[MACE-MPA-0 (machine-learned potential)] VSi (space group P2_13): atomic volume = 13 Å^3/atom
[r2SCAN] cubic cadmium peroxide, -1.2% biaxial strain in the (110) plane (remark: without LO-TO splitting): highest optical phonon frequency at Γ = 879 1/cm
[HSE06] Be3N2 (space group P63/mmc): computed band gap Eg = 4.7 eV; vs measured: Be3N2 (Ia-3): band gap 3.8 eV (film, ellipsometry)
[PBEsol] CdBeO2 (space group Pmc2_1): lowest optical-branch frequency at the BZ center (negative for an imaginary mode) = 72.35 1/cm
[r2SCAN] CdHgZn2Se4 (space group P3m1): computed band gap Eg = 0.6 eV
[MS2] hexagonal Al4SiC4, +3% uniaxial strain along [1-100]: atomic volume = 11 Å^3/atom; vs measured: unstrained Al4SiC4 (P63mc): volume 11.20 Å³/atom (298 K, diffraction)
[SevenNet-l3i5 (machine-learned potential)] PtBa2O4 (space group Pbam): atomic volume = 17 Å^3/atom
[HSEsol] L12 Cu3Ag (space group Pm-3m) (remark: doubtful): electronic density of states near the Fermi level (within about 0.2 eV) = 0.288 states/eV per atom, average Fermi velocity = 10.59 10⁵ m/s
[PET-OMat-S (machine-learned potential)] Ti3N (space group P6322): C44 = 82.50 GPa, Hill-averaged Poisson ratio = 0.292, longitudinal sound velocity vl (polycrystalline) = 7.292 km s⁻¹, transverse elastic wave velocity in the polycrystal = 3.950 km s⁻¹, Debye temperature from elastic constants = 546.7 K
[HSE06] AuAlSe2 (space group I-42d): D_calc = 6.529 g/cm^3, mean NN distance = 2.460 Å, cell parameter a = 5.894 Å, length of lattice vector c = 11.18 Å, avg. NN distance at the Se site (4 neighbors) = 2.514 Å
[r2SCAN] Ag2RhZr (space group I4/mmm): cell parameter a = 3.841 Å, length of lattice vector c = 9.199 Å, D_calc = 10.03 g/cm^3, mean NN distance = 2.716 Å
[PBEsol] SrTa2O6 (strontium metatantalate) (space group P4/mmm) (remark: without LO-TO splitting): highest optical phonon frequency at Γ = 899 1/cm